Task: estimate the PBEsol+DMFT result for MoPdTa2 [P4/mmm, tetragonal].
Answer: calculated band gap 0.0 eV

Task: estimate the TASK result for half-Heusler AsLiZn [F-43m, cubic] (at 1.5 GPa).
Answer: calculated band gap 2.0 eV
In experiments on AsLiZn (F-43m) at ambient pressure, the band gap is 1.51 eV.

Q: What does hybrid DFT (HSE06) give for BNbO4 [F-43m] (-1% biaxial strain in the (001) plane)?
A: The calculated band gap is 6.0 eV.

Task: estimate the AM05 result for Br5Cl7Cs4Sn4 [Pm, monoclinic].
Answer: calculated band gap 2.6 eV

Task: estimate the DD-r2SCANH result for AsSeBr [R3m].
Answer: calculated band gap 1.5 eV

Q: What does r2SCAN+rVV10 give for kesterite Cu2GeMnS4?
A: The calculated band gap is 1.1 eV.
In the lab, Cu2GeMnS4 (orthorhombic wurtz-stannite, Pmn21) shows a band gap of 2.21 eV (powder, diffuse reflectance UV-vis-NIR).

Task: estimate the hybrid DFT (HSE06) result for ordered AlAs0.2Sb0.8 [Imm2, orthorhombic] (at 2 GPa).
Answer: calculated band gap 1.5 eV

Task: estimate the hybrid DFT (HSE06) result for wolframite-type GaTaO4 [P2/c] (-0.5% uniaxial strain along [100]).
Answer: calculated band gap 5.2 eV
In experiments on unstrained GaTaO4 (P2/c), the band gap is 4.61 eV (powder, diffuse reflectance).

Q: What does SCAN0 give for K3NaMoWO8 [P3m1] (+0.5% uniaxial strain along [11-20])?
A: The calculated band gap is 7.4 eV.

Task: estimate the DFT (PBEsol) result for C3Ca3Se [P-6m2, hexagonal] (+1% biaxial strain in the (0001) plane).
Answer: calculated band gap 1.1 eV

Q: What does PBE0 give for GeSb2Se4 [R-3m, rhombohedral] (-1.5% uniaxial strain along [0001])?
A: The calculated band gap is 0.9 eV.

Q: What does B3PW91 give for 4H-SZn [P6_3mc, hexagonal]?
A: The calculated band gap is 3.7 eV.
In the lab, it shows a band gap of 3.85 eV (4H).